Simulation summary

| formula | symmetry | case | measured | theory | remark | result |
|---|---|---|---|---|---|---|
| Co₃SSe₂ | #129 | on the lattice of Fe3SSe2 | - | rev-vdW-DF2 | - | mean nearest-neighbor separation 2.242 Å; mean distance d_avg of the 8 nearest atoms from the Co site 2.416 Å |
| Pb-Ga compound PbGa | #119 | - | - | DFT-PBE | - | unit-cell parameter a 5.722 Å; c lattice constant 3.230 Å; crystal density 8.698 g/cm3; mean nearest-neighbor separation 2.973 Å |
| ordered WS₁.₅Se₀.₅ | - | two-dimensional structure, -2% biaxial strain in its plane | - | Stillinger-Weber (force field) | - | E(ε) − E(0) 11.58 meV/atom; average in-plane stress (tensile positive) -3.346 N/m |
| Sn3Ge5 | Pm | at 2 GPa | - | vdW-DF-cx | - | density of states N(E) averaged over approximately E_F ± 0.4 eV 0.073 states/eV per atom |
| yttrium iron nickel selenide YFeNi₄Se₈ | #216 | at 3 GPa | - | DFT-PBEsol | - | computed VBM–CBM gap 0.0 eV |
| InGaY2N4 | P-42m | - | - | PW91 | - | effective mass of electrons 0.21 mₑ |
| trigonal Te | - | -2% biaxial strain in the (0001) plane | unstrained Te (P3221): highest zone-centre phonon = 141 cm⁻¹ (Raman at room temperature) | DFT-r2SCAN | without LO-TO splitting | highest optical phonon frequency at Γ 140 cm-1 |
| rutile NiF₂ | - | +3% biaxial strain in the (001) plane | - | DFT-PBEsol | doubtful | lattice strain Δd/d_0 of the (001) planes -3.285 % |
| ordered AlSb₀.₂₅As₀.₇₅ | #215 | +0.75% biaxial strain in the (001) plane | - | DFT-PBE | - | mean atomic volume 25 A^3/atom |
| Ti-Nb-Ru compound TiNbRu₂ | #225 | - | - | DFT-r2SCAN | doubtful | density of states N(E) averaged over approximately E_F ± 0.2 eV 0.792 states/eV per atom |
| Pr-Hg compound PrHg₂ | #191 | - | - | DFT-PBE | not the ground state | computed VBM–CBM gap 0.0 eV |
| Na₆SiWO₈ | #3 | -0.5% biaxial strain in the (100) plane | - | r²SCAN0 | - | computed E_g^dir 5.574 eV |